First-principles data

crystal, space group, case, method, mean atomic volume [Å³ per atom], observed
Sr2PbTiO6, P4/mmm, -, SevenNet-0 (machine-learned potential), 13.9, -
perovskite HgTiO3, No. 167, -, PET-MAD-S 1.6 (machine-learned potential), 11.4, -
Pd1 Pt1 V6, No. 123, -, r2SCAN, 13.7, -
low cristobalite (SiO2), -, -1% biaxial strain in the (100) plane, PBEsol, 14.6, "unstrained SiO2 (P41212): volume = 14.40 Å³/atom (338 K, diffraction)"